How well do first-principles methods describe NH4ReO4 (I41/a)?

### Density
| source | value | notes |
|---|---|---|
| GGA-PBE | 3.58 g/cm³ | calculated |
| measured | 3.97 g/cm³ | 298 K |

### Formation energy
| source | value | notes |
|---|---|---|
| GGA-PBE | -1.139 eV/atom | calculated |
| measured | -945.6 kJ/mol, or -0.98 eV/atom | formation enthalpy, 298 K |
| measured | -975.5 kJ/mol, or -1.011 eV per atom | formation enthalpy |

### Volume
| source | value | notes |
|---|---|---|
| GGA-PBE | 12.46 Å³/atom | calculated |
| measured | 11.19 Å³/atom | 100 K, diffraction |
| measured | 11.21 Å³/atom | 120 K, diffraction |
| measured | 11.16 Å³/atom | 40 K, diffraction |
| measured | 11.16 Å³/atom | 20 K, diffraction |